Computed values

crystal; space group; expt.; theory; result
Ra2Fe2OS2F2; I4/mmm; -; r2SCAN; "largest atomic moment 3.29 μB; magnetisation 0.00 T; lead of parallel spins over the best other order -39 meV per magnetic atom"
CePd2As2; P4/nmm; CePd2As2 (tetragonal ThCr2Si2-type, I4/mmm): saturation moment per atom 0.4 μB (single crystal, in a saturating field, 2 K, isothermal magnetisation); PBE; "largest atomic moment 0.85 μB; magnetisation 0.00 T; size of the spin polarisation at Fermi level 0.0 %; lead of parallel spins over the best other order -6 meV per magnetic atom"